Computed values

When ScAl3N4 (scandium aluminum nitride) (space group Cm, #8) is calculated with DFT (PBE), the calculated direct band gap is 3.703 eV.
We ran DFT (PBE) on lithium hexafluorostannate (Li2SnF6) (space group P-31m, #162) and found that its calculated direct band gap is 5.110 eV.
When paraelectric lithium metatantalate (+4.5% biaxial strain in the (0001) plane) is calculated with HSE06@PBE, the calculated direct band gap is 4.840 eV. As measured, unstrained LiTaO3 (R3c) has a smallest direct gap of 4.9 eV (298 K).
We ran DFT (LDA) on GaGe2SbSe5 (space group P3m1, #156) (remark: doubtful: the gap is so narrow that the bands may be crossed or inverted) and found that its calculated direct band gap is 0.383 eV.
We ran HSE03 on hafnon (hafnium(IV) silicate) and found that its calculated direct band gap is 7.357 eV.
When CdO (space group F-43m) (-0.75% biaxial strain in the (001) plane) is calculated with PBEsol0, the calculated direct band gap is 1.571 eV. In the lab, unstrained CdO (rocksalt, Fm-3m) shows a smallest direct gap of 2.3 eV (optical band gap).
We ran HSE06@PBE on HfSi2N4 (space group R3m, #160) (-1% biaxial strain in the (11-20) plane) and found that its calculated direct band gap is 3.662 eV.
When MgS2 (magnesium sulfide) (space group R-3m, #166) (started as C2/m) is calculated with GW (G₀W₀@LDA), the calculated direct band gap is 2.307 eV.
We ran hybrid DFT (HSE06) on Al4P2AsSb (space group Pmm2, #25) (-2% biaxial strain in the (010) plane) and found that its calculated direct band gap is 0.999 eV.
We ran DFT (LDA) on rhombohedral tetraaluminium tricarbide (+3% biaxial strain in the (0001) plane, other dimensions held) and found that its calculated direct band gap is 1.940 eV.
When InAlO3 (indium aluminum oxide) (space group Cm, #8) is calculated with HSE06@PBE, the calculated direct band gap is 3.732 eV.
When ditantalum pentoxide (Ta2O5) (space group Cmmm, #65) (+1% biaxial strain in the (100) plane) is calculated with GW (G₀W₀@PBE), the calculated direct band gap is 3.974 eV. Measurements on unstrained Ta2O5 (Amm2) find a band gap of 4.0 eV (powder, diffuse reflectance).
When rutile-type silicon(IV) oxide is calculated with HSE06@PBE, the calculated direct band gap is 7.639 eV. As measured, it has an optical gap of 8.75 eV (single crystal, 290 K, optical absorption threshold).
We ran HSE06@PBE on Ga5AlAs6 (gallium aluminum arsenide) (space group C222, #21) and found that its calculated direct band gap is 1.029 eV.
When Sr2ZrTiO6 (strontium zirconium titanium oxide) (space group P4/mmm, #123) is calculated with DFT (LDA), the calculated direct band gap is 2.451 eV.
We ran DFT (PBE) on a sheet of Al6TeS2Se3 and found that its calculated direct band gap is 2.042 eV.